Computed values

According to LDA, NiPt in R-3m, rhombohedral has a volume per atom of 12.7 Å^3/atom.
At the PBEsol level, a freestanding sheet of Tl4O3 (+2% biaxial strain in its plane) shows a valence band maximum below the vacuum level of 4.73 eV.
According to r2SCAN, zirconium monocarbide (ZrC) in P6_3/mmc, hexagonal has an electronic density of states at the Fermi level N(E_F) of 0.152 states/eV per atom and a mean Fermi speed of 6.728 10⁵ m/s.
According to BLYP, La3Sc in Imm2, orthorhombic has a volume per atom of 36.1 Å^3/atom.
At the PBEsol level, ZrCrNbN3 in Imm2, orthorhombic shows a mass per unit volume of 7.441 g/cm3, a mean nearest-neighbor separation of 2.119 angstrom, a cell length a of 3.075 angstrom, a unit cell dimension b of 4.397 angstrom, a c lattice constant of 9.181 angstrom and an average nearest-neighbor distance at the 6-coordinate Cr site of 2.129 angstrom.
According to PBEsol, CsCl-type LaHg (+3% biaxial strain in the (001) plane) has a density of states N(E) averaged over approximately E_F ± 0.2 eV of 1.312 states/eV per atom, a mean Fermi speed of 3.623 10⁵ m/s and a mean biaxial stress (tension positive) of 0.915 GPa.
At the PBEsol level, CdSnAl4O8 in C2/m shows a volume per atom of 11.1 Å^3/atom.
As measured, Li3VO4 (Pmn21) at ambient pressure has a volume of 10.65 Å³/atom (diffraction). At the PBEsol level, Li3VO4 in Pmn21 (at 6 GPa) shows a volume per atom of 9.7 Å^3/atom.
According to SCAN, HfMoN2 in P-3m1, trigonal has a density of states N(E) averaged over approximately E_F ± 0.2 eV of 0.308 states/eV per atom.
At the PBE level, TiNbGe2Si2 in C2 shows a ΔE_f of -0.45 eV per atom.
At the PET-OMAD-S (machine-learned potential) level, TaW3S8 in Pmm2, orthorhombic (remark: doubtful: it includes the strain energy of another functional's geometry) shows a ΔE_f of -0.96 eV per atom.
When PbBr2 (Pnma) is measured, the refractive index is 2.53 (white light). At the PBEsol level, lead dibromide (PbBr2) in P4_2/mnm, tetragonal shows a mean electronic dielectric constant ε_∞ of 5.206 and a n_∞ (orientational average) of 2.282.
According to HSE06, Cu3Si4O12 in Im-3 has a calculated band-gap energy of 0.00 eV.
At the PBEsol level, pyrite-type platinum diphosphide (+1.5% biaxial strain in the (001) plane) shows a calculated direct band gap of 1.475 eV.
According to WC, Ca3In in Fm-3m (+1% biaxial strain in the (001) plane) has a volume per atom of 31.2 Å^3/atom.
As measured, Fe (Fm-3m) has a density of 7.65 g/cm³ (γ, fcc, high-temperature phase) and a = 3.647 Å (γ, cF4, high-temperature phase). At the PBE level, γ-elemental iron (remark: not the ground state) shows a mass per unit volume of 8.770 g/cm3, a mean nearest-neighbor separation of 2.464 angstrom, a cell length a of 3.484 angstrom and an average nearest-neighbor distance at the 12-coordinate Fe site of 2.464 angstrom.
According to PBE, AgBiCrMoO8 in I-4, tetragonal (-2% biaxial strain in the (110) plane) has a c lattice constant of 11.59 angstrom, a mass per unit volume of 6.153 g/cm3, a mean nearest-neighbor separation of 1.837 angstrom, a minimum distance from Ag to its nearest neighbors of 2.485 angstrom, a longest center-to-vertex distance in the Ag coordination polyhedron of 2.620 angstrom and a strain perpendicular to the (110) plane of 3.043 %.
At the r2SCAN level, Si7C9 in Pmm2 (at 2 GPa) shows a density of states N(E) averaged over approximately E_F ± 0.4 eV of 0.048 states/eV per atom.
At the rigid-ion Morse (force field) level, ordered Sn0.5Si0.5O2 in P2, monoclinic (+2% biaxial strain in the (001) plane, other dimensions held) shows an E_strained − E_unstrained of 1.165 meV atom⁻¹ and a mean biaxial stress (tension positive) of 0.531 GPa.
According to PET-OMat-S (machine-learned potential), Cu3Se2Te in P3m1, trigonal (+2% biaxial strain in the (0001) plane) has an E_strained − E_unstrained of 5.942 meV atom⁻¹ and a mean biaxial stress (tension positive) of 2.167 GPa.
At the PBEsol level, TiSiO4 in C2 shows a CBM effective mass of 2.28 m0.
According to PBEsol, NaLiSc2Te4 in P4/mmm has a ΔE_f of -1.03 eV per atom.
According to PBE, HfNb3N4 in Cm, monoclinic has a density of states N(E) averaged over approximately E_F ± 0.4 eV of 0.321 states/eV per atom.
When SiC (3C (zinc blende), F-43m) is measured, the highest zone-centre phonon is 797.5 cm⁻¹ (292 K, FTIR reflectance). According to PBE, SiC in R-3m (remark: without LO-TO splitting) has a highest phonon wavenumber at q = 0 (without LO–TO splitting) of 878 1/cm.
According to LDA, Cu2Mn2AsSb in P4mm (-1.2% uniaxial strain along [001]) (remark: not the ground state) has a net magnetization of 1.26 μB per atom.
According to MACE-MPA-0 (machine-learned potential), Ba2ZnN2 in I4/mmm, tetragonal (-3% biaxial strain in the (100) plane) has a lowest zone-center optical phonon frequency (negative if imaginary) of 72.02 1/cm.
According to PBE, BaSr2Hf3O9 in Cmmm, orthorhombic (on the lattice of BaSr2Ti3O9) has a calculated band-gap energy of 3.86 eV.
At the PBEsol level, Ti2NbMo3 in Cmmm, orthorhombic (+1.2% biaxial strain in the (001) plane) shows a volume per atom of 15.9 Å^3/atom.
At the MACE-MPA-0 (machine-learned potential) level, Heusler TiAlRu2 in Fm-3m shows a bulk modulus K of 199 GPa.
According to MACE-MPA-0 (machine-learned potential), KTiPCl in R3m, rhombohedral has a volume per atom of 23.3 Å^3/atom.
According to r2SCAN, CsTaS3 in P63mc (+1% biaxial strain in the (0001) plane) has a calculated band-gap energy of 0.70 eV.
At the PBEsol level, trigonal BaSi2 in P-3m1 (at 1 GPa) shows a relative change in volume ΔV/V_0 of -1.752 %.